First-principles data

Crystal & Space group & System & Method & Remark & Result & experiment \\
\hline
ScHf2Nb & Pmm2 & -3% biaxial strain in the (001) plane & DFT-PBEsol & - & electronic density of states near the Fermi level (within about 0.2 eV) 1.058 states/eV per atom; mean carrier speed at the Fermi energy 2.663 10⁵ m/s; strain energy 22.89 meV per atom; average of the two in-plane principal stresses (tension taken as positive) -5.943 GPa & - \\
O$_{6}$ScSr$_{2}$Ta & No. 15 & (001)-plane biaxial strain: +1.5% & MACE-MPA-0 (machine-learned potential) & without LO-TO splitting & ω$_{max}$(Γ) 776 1/cm & - \\
AgSScSe & No. 9 & - & DFT-PBEsol & doubtful & direction-averaged hole mass m$_{h}$ (harmonic mean) 1.113 m₀ & - \\
CaS$_{2}$SeZn$_{2}$ & No. 44 & - & DFT-PBEsol & - & heat of formation -1.07 eV atom⁻¹ & - \\
LiPSe$_{2}$ & No. 12 & - & PET-OMat-S (machine-learned potential) & - & heat of formation -0.50 eV atom⁻¹ & - \\
GaIn$_{2}$N$_{3}$ & No. 156 & - & DFT (r2SCAN) & - & atomic volume 14.2 Å3/atom & - \\
Ba$_{6}$N$_{2}$PSb & No. 123 & - & DFT-PBEsol & - & atomic volume 31.8 Å3/atom & - \\
ISe & No. 41 & - & HSE06@PBE & - & theoretical bandgap energy 1.74 eV & - \\
GaInSSe & No. 160 & +1.6% biaxial strain in (0001), no Poisson relaxation & PBE+D3(BJ) & - & strain energy 3.910 meV per atom; average of the two in-plane principal stresses (tension taken as positive) 1.602 GPa & - \\
AlNbO$_{4}$ & No. 60 & (001)-plane biaxial strain: -1.2% & DFT (r2SCAN) & without LO-TO splitting & ω$_{max}$(Γ) 873 1/cm & - \\
MoSi$_{4}$W & No. 12 & (001)-plane biaxial strain: +2.25% & DFT (r2SCAN) & - & theoretical bandgap energy 0.00 eV & - \\
N$_{4}$VZr$_{3}$ & No. 221 & (001)-plane biaxial strain: -0.5% & RPBE & - & magnetic moment per atom 0.00 Bohr magnetons per atom & - \\
HfSi$_{2}$Ta & No. 25 & at 2.5 gigapascals & DFT-PBE & - & theoretical bandgap energy 0.00 eV & - \\
S$_{4}$Se$_{2}$Sn$_{3}$ & No. 164 & (0001)-plane biaxial strain: +1.5% & DFT (LDA) & - & direction-averaged hole mass m$_{h}$ (harmonic mean) 0.547 m₀ & - \\
O$_{6}$Sn$_{2}$TiZr & No. 25 & - & SevenNet-l3i5 (machine-learned potential) & - & atomic volume 14.1 Å3/atom & - \\
Se$_{8}$SnTi$_{2}$V & No. 164 & in the Hf$_{2}$VSnSe$_{8}$ lattice & DFT (LDA) & - & magnetic moment per atom 0.00 Bohr magnetons per atom & - \\
O$_{4}$SiSn & No. 20 & - & PBE0@PBE & - & theoretical bandgap energy 5.50 eV & - \\
CuSnO2 & P4mm & -0.5% biaxial strain in the (001) plane & rev-vdW-DF2 & - & theoretical bandgap energy 0.00 eV & - \\
CaHfO3 & Pm-3m & on the lattice of CaTiO3 & rev-vdW-DF2 & - & average electron effective mass 0.45 m₀ & - \\
orthorhombic La$_{2}$O$_{5}$Ti & - & -1% [100] uniaxial strain & DFT-PBE & - & atomic volume 15.6 Å3/atom & unstrained La2O5Ti (Pnma): volume 15.46 Å³/atom (293 K, diffraction) \\
Au$_{3}$InO$_{2}$ & No. 51 & - & SevenNet-0 (machine-learned potential) & without LO-TO splitting & ω$_{max}$(Γ) 793 1/cm & - \\
BaCsI$_{3}$ & No. 62 & -2.25% [001] uniaxial strain & DFT (r2SCAN) & - & direction-averaged hole mass m$_{h}$ (harmonic mean) 1.129 m₀; strain energy 0.625 meV per atom; uniaxial stress σ (positive in tension) -0.157 GPa & - \\
MoS$_{8}$TiZr$_{2}$ & No. 10 & -1% [100] uniaxial strain & DFT (LDA) & - & electronic density of states near the Fermi level (within about 0.4 eV) 0.400 states/eV per atom & - \\
Fe$_{3}$Si & No. 221 & - & MACE-MPA-0 (machine-learned potential) & - & G$_{H}$ 57.97 GPa; E$_{Hill}$ 156.4 GPa; elastic modulus C$_{11}$ 189.5 GPa; elastic modulus C$_{12}$ 164.1 GPa; elastic modulus C$_{44}$ 138.2 GPa; VRH Poisson's ratio 0.349 & Fe3Si (Fm-3m): shear modulus 88 GPa (experimental value quoted from Rausch and Kayser), Young's modulus 203.07 GPa \\